Simulation summary

| formula | symmetry | system | functional | remark | mean atomic volume [A^3/atom] | measured |
|---|---|---|---|---|---|---|
| rhombohedral GeSb6Te10 | #166 | - | r²SCAN+rVV10 | - | 32 | - |
| trigonal Bi4As2Se3 | #164 | - | r²SCAN+rVV10 | - | 28 | - |
| TlMgAsO4·6H2O | Pmn21 | - | r²SCAN+rVV10 | - | 10 | - |
| Sb2S0.312Se2.688 | #62 | disordered solid solution | r²SCAN+rVV10 | - | 28 | - |
| Pt0.25Ni0.75Te2 | #164 | disordered solid solution | r²SCAN+rVV10 | - | 23 | - |
| monoclinic Na2BiUO6 | #14 | - | DFT-r2SCAN | - | 14 | - |
| schafarzikite-type NiSb2O4 | - | - | r²SCAN+U | - | 15 | volume = 14.79 Å³/atom (diffraction) |
| hexagonal EuPdP | #194 | - | DFT-r2SCAN | - | 21 | - |
| (Ga0.875Y0.125)2Se3 | #9 | disordered solid solution | DFT-r2SCAN | The cell didn't keep the structure that is given, since its atoms moved up to 1.1 Å from their sites, so its values are those of a distorted form | 26 | - |
| Ru0.233Fe0.767Si | #221 | disordered solid solution | DFT-r2SCAN | - | 11 | - |
| Ba3Ta3.75Nb1.25O15 | P4/mbm | random alloy | DFT-r2SCAN | - | 14 | - |
| Nb5Ge1.5Ga1.5 | #140 | disordered solid solution | DFT-r2SCAN | - | 17 | - |